Computed values

According to hybrid DFT (HSE06), Sc2Sr3Li2O5Te2 (I4/mmm) has a calculated minimum direct band gap of 3.54 eV and a calculated band gap including spin-orbit coupling of 2.95 eV.
According to r2SCAN+D4, V3SbTe2 (Cmcm) has a maximum local moment m_max of 2.42 μ_B, a saturation magnetisation μ_0M_s of 0.00 T, a magnitude of the spin polarisation of the Fermi-level density of states of 0.00 % and an energy by which FM order is favored over the best competing order of -110 meV per magnetic atom.
At the r2SCAN+rVV10, against HSE06's band edges level, interstitial hydrogen (H(i)) in Sn2Cd3TeI6Br2 (P-3m1) shows a formation energy of interstitial H⁺ with the Fermi level at the valence band maximum of 1.88 eV.
At the r2SCAN+U level, V4Ga3NiO16 (P-1) (remark: the magnetic order is undecided) shows a maximum local moment m_max of 1.02 μ_B, a saturation magnetisation μ_0M_s of 0.04 T and an energy by which FM order is favored over the best competing order of 0.0 meV per magnetic atom.
At the the study of adsorption in HSE06 (starting from r2SCAN's structures) level, the (010) surface of Be2Ge2AsP3 (Pc) (slab: large) shows an energy of adsorption of CO from the Heyd–Scuseria–Ernzerhof (HSE06) functional of -0.65 eV.
According to DFT (r2SCAN), the AlRe4V3(211) surface (I4/mmm) has a vacuum work function of 4.13 eV.
According to r2SCAN+U, V12Ag11O36 (C2) has a volume per atom of 14.6 Å3/atom.
According to r2SCAN, against HSE06's band edges, phosphorus replacing sulfur (PS) in Ca3GeS4 (Pmn21) has an acceptor transition level of the dopant relative to the valence-band maximum of 0.24 eV and a trap depth of the deepest defect level, relative to the nearest band edge of 0.24 eV.
At the DFT (r2SCAN) level, the Ta2Zn2Sr4O11(112) surface (Cm) (remark: perhaps lowered by a distortion) shows a surface energy γ of 0.92 J m⁻².
At the RPBE level, the (001) surface of Pr12N7F2 (C2/m) (remark: on (001), next to Pr) shows an Ea(N2(g) dissociative adsorption, RPBE) of 0.57 eV, an activation barrier Ea for N2(ads) dissociation calculated with the RPBE functional of 1.79 eV, a RPBE energy of the N2 dissociation transition state relative to the gas-phase molecule and clean surface of 0.57 eV and a DFT-RPBE energy of side-by-side N2 dissociation products of -0.47 eV.
At the DFT (r2SCAN) level, La-123 (LaBCO) shows a maximum local moment m_max of 0.43 μ_B, a saturation magnetisation μ_0M_s of 0.00 T, a magnitude of the spin polarisation of the Fermi-level density of states of 0.00 % and an energy by which FM order is favored over the best competing order of -28 meV per magnetic atom.
According to DFT (PBEsol), bismuth monotelluride (BiTe) (P-3m1) has a formation enthalpy of -0.19 eV atom⁻¹. When it is measured, the formation enthalpy is -34 kJ/mol (298 K, EMF of concentration cells).
At the r2SCAN+rVV10 level, AlZr3GeSiTe3 (Pmn21) shows a net magnetization of 0.00 μB per atom.
According to DFT (r2SCAN), LaCu3Al4O12 (Im-3) has a crystallographic density Dx of 5.65 g/cm^3, an E_hull (compound itself excluded from the hull) of 12 meV per atom and an atomization energy per atom of 5.57 eV atom⁻¹.
At the r2SCAN+U+rVV10 level, a (331)-oriented surface of copper(I) perrhenate (CuReO4) (Fd-3m) shows a surface energy γ of 0.34 J m⁻².
At the r2SCAN+rVV10 level, zincblende cadmium(II) selenide (F-43m) shows a crystallographic density Dx of 5.60 g/cm^3, an E_hull (compound itself excluded from the hull) of -376 meV per atom and an atomization energy per atom of 2.74 eV atom⁻¹. Experimentally, it has a density of 5.655 g/cm³ (zincblende, 300 K). Experimentally, CdSe (P63mc) has a cohesive energy of 2.46 eV per atom (Born-Haber cycle).
At the RPBE level, the (001) surface of Ru4Ir6Sb11Te9 (P1) shows a DFT-RPBE OH adsorption energy of 1.03 eV, a DFT-RPBE OOH adsorption energy of 4.09 eV and a difference in adsorption energies ΔΔE_ads(OH − OOH) at the RPBE level of -3.05 eV.
At the hybrid DFT (HSE06) level, As2Te3 (P21/c) shows a calculated minimum direct band gap of 1.29 eV. As measured, it has a band gap of 1.0 eV.
According to DFT (r2SCAN), the NiVB(150) surface (Cmcm) (no spin) has a vacuum work function of 4.78 eV.
At the DFT (r2SCAN) level, In3Pt (Cmcm) shows a bulk modulus B0 of 89 GPa.
According to DFT (r2SCAN), ReZrN3 (Cmcm) has a calculated energy gap of 0.00 eV.
At the r2SCAN+U level, InFe15CaSi15O48 (P1) shows a crystallographic density Dx of 4.08 g/cm^3 and an E_hull (compound itself excluded from the hull) of 25 meV per atom.
According to hybrid DFT (HSE06), TlBa2InO5 (Ima2) has a calculated energy gap of 1.42 eV.
According to r2SCAN+rVV10, the Al2O2CN2(101) surface (Cmc21) has a surface energy γ of 0.88 J m⁻².
At the r2SCAN+D4 level, BiPtSb (P3m1) shows a crystallographic density Dx of 11.45 g/cm^3, an E_hull (compound itself excluded from the hull) of 120 meV per atom and a total DOS at the Fermi energy of 0.54 per eV per atom.
According to DFT (r2SCAN), the Be20PoS19(310) surface (I-4) has a surface energy γ of 0.63 J m⁻².
At the r2SCAN+U level, Ti3NiCu2O8 (P4332) shows a bulk modulus B0 of 171 GPa.
According to DFT (r2SCAN), Ni2Ga3 (Cm) has a bulk modulus B0 of 134 GPa.
According to DFT (r2SCAN), Zr35TiNi11BiN12 (Pmm2) has a bulk modulus B0 of 161 GPa.
According to DFT (r2SCAN), LaTiGe (P4/nmm) has a maximum local moment m_max of 0.88 μ_B, a saturation magnetisation μ_0M_s of 0.00 T, a magnitude of the spin polarisation of the Fermi-level density of states of 0.00 % and an energy by which FM order is favored over the best competing order of -19 meV per magnetic atom.
According to DFT (r2SCAN), SnNb2TaC2 (P63/mmc) has a crystallographic density Dx of 9.98 g/cm^3, an E_hull (compound itself excluded from the hull) of 32 meV per atom, an atomization energy per atom of 7.10 eV atom⁻¹ and a total DOS at the Fermi energy of 0.40 per eV per atom.
According to DFT (r2SCAN), Be6Co8Sr2NaSi2 (P4/mmm) has a shear modulus μ of 33 GPa and a Young's modulus (Y) of 79 GPa.